{"formula": "tetragonal Fe2PtNi9", "sg": "P4/mmm", "case": "under uniaxial strain of +2% in the [100] direction", "xc": "PBE", "lattice constant c [Å]": 10.64, "density [g/cm³]": 10.01, "mean distance to the nearest neighbour [Å]": 2.485, "shortest distance from Pt to its first shell of neighbours [Å]": 2.552, "longest distance from Pt to its first shell of neighbours [Å]": 2.612, "mean transverse strain [%]": -0.698}
{"formula": "tetragonal LaYAl2O6", "sg": "I-42m", "case": "under uniaxial strain of -3.6% in the [100] direction", "xc": "PBEsol", "lattice constant c [Å]": 7.638, "density [g/cm³]": 6.120, "mean distance to the nearest neighbour [Å]": 1.979, "shortest distance from Al to its first shell of neighbours [Å]": 1.862, "longest distance from Al to its first shell of neighbours [Å]": 1.912, "mean transverse strain [%]": 0.882}
{"formula": "reidite (ZrSiO4)", "sg": "I41/a", "case": "-2% biaxial strain in the (100) plane", "xc": "PBEsol", "lattice constant c [Å]": 10.25, "density [g/cm³]": 5.306, "mean distance to the nearest neighbour [Å]": 1.734, "shortest distance from O to its first shell of neighbours [Å]": 1.650, "longest distance from O to its first shell of neighbours [Å]": 1.657, "strain normal to the (100) plane [%]": 1.679, "measured": "ZrSiO4 (scheelite, I41/a): a = 4.734, c = 10.481 Å (quenched from high pressure, X-ray diffraction); unstrained ZrSiO4 (reidite, scheelite type, I41/a): density = 5.16 g/cm³"}
{"formula": "hcp ruthenium", "case": "(10-10) in-plane biaxial strain of -0.8%", "xc": "PBE", "lattice constant c [Å]": 4.256, "density [g/cm³]": 12.33, "mean distance to the nearest neighbour [Å]": 2.644, "shortest distance from Ru to its first shell of neighbours [Å]": 2.644, "longest distance from Ru to its first shell of neighbours [Å]": 2.727, "strain normal to the (10-10) plane [%]": 0.539, "measured": "unstrained Ru (hcp (A3), P63/mmc): a = 2.705, c = 4.281 Å (293 K); unstrained Ru (hcp, P63/mmc): density = 12.1 g/cm³"}
{"formula": "hexagonal antiperovskite NaBa3N", "case": "(10-10) in-plane biaxial strain of -3%", "xc": "PBEsol", "lattice constant c [Å]": 6.652, "density [g/cm³]": 3.724, "mean distance to the nearest neighbour [Å]": 2.957, "shortest distance from Ba to its first shell of neighbours [Å]": 2.672, "longest distance from Ba to its first shell of neighbours [Å]": 2.691, "strain normal to the (10-10) plane [%]": 2.607, "measured": "unstrained NaBa3N (P63/mmc): c = 6.982 Å"}
{"formula": "rhombohedral barium hexafluorotitanate", "sg": "R-3", "xc": "PBE", "remark": "doubtful", "lattice constant c [Å]": 15.67}
{"formula": "α-lithium gallate", "case": "under uniaxial strain of -1.2% in the [11-20] direction", "xc": "PBEsol", "lattice constant c [Å]": 14.46, "density [g/cm³]": 5.127, "mean distance to the nearest neighbour [Å]": 2.026, "shortest distance from O to its first shell of neighbours [Å]": 1.994, "longest distance from O to its first shell of neighbours [Å]": 2.155, "mean transverse strain [%]": 0.285, "measured": "unstrained LiGaO2 (orthorhombic, Pna21): density = 4.175 g/cm³; unstrained LiGaO2 (α, trigonal, R-3m): a = 2.911, c = 14.47 Å"}
{"formula": "TaSi3C4", "sg": "Pm", "xc": "PBEsol", "remark": "doubtful", "lattice constant c [Å]": 7.454}